DFT results

We ran optB88-vdW on rhombohedral Bi₂Se₃ (R3̄m) and found that its volume is 30 Å³ per atom. Experimentally, Bi2Se3 (R-3m) has a volume of 28.38 Å³/atom (diffraction).